BaSrSbI [R3m, #160] was studied in r2SCAN+rVV10, where its V/N equals 42.5 Å^3/atom.

Within r2SCAN, Mg2NbPd8 [C2/m, #12] is found to have an interband ε_2 at 0.5 eV of 77, an interband ε_2 at 0.75 eV of 46, an interband ε_2 at 1 eV of 42, an interband ε_2 at 1.25 eV of 36, an interband ε_2 at 1.5 eV of 32 and an interband ε_2 at 2 eV of 34.

Within r2SCAN+rVV10, CsAgPuSeS2 [P21/m, #11] is found to have a μ_Ag of -0.04 μ_B, a μ_Pu of 4.14 μ_B and a μ_Se of -0.12 μ_B.

RbMo3Te3 [P63/m, #176] was studied in r2SCAN+rVV10, where its ΔH_f equals -0.59 eV per atom.

Y2Cu2O5 [C2/m] was studied in r2SCAN, where its ΔH_f equals -2.43 eV per atom. Measurements on Y2Cu2O5 (Pna21) find a formation enthalpy of -2.545 eV/atom (powder, 298.15 K).

Within r2SCAN, Zr2CO [C2/c, #15] is found to have a K_0 of 212 GPa.

NiMn2Se4 [C2/m, #12] was studied in r2SCAN, where its Ni 3d projected DOS at the Fermi level (states/eV per Ni atom) equals 0.28, its Mn 3d projected DOS at the Fermi level (states/eV per Mn atom) equals 0.24 and its Se 4p projected DOS at the Fermi level (states/eV per Se atom) equals 0.34.

Within r2SCAN+rVV10, Ba4AsPO [Cmcm] is found to have a K_0 of 45 GPa.

NaAgZrSe3 [P21/m] was studied in r2SCAN, where its V/N equals 23.8 Å^3/atom.

Within r2SCAN, BaEuAl4O8 [P-31m, #162] is found to have a μ_Eu of 6.78 μ_B.

Within r2SCAN, NaNpTaO6 [P-31c, #163] is found to have a V/N of 14.3 Å^3/atom.

Within r2SCAN+rVV10, Cs4K2BiP [P-6m2, #187] is found to have an average Bader volume of Cs of 44.4 Å³, an average Bader volume of K of 27.2 Å³, an average Bader volume of Bi of 72.0 Å³ and an average Bader volume of P of 59.4 Å³.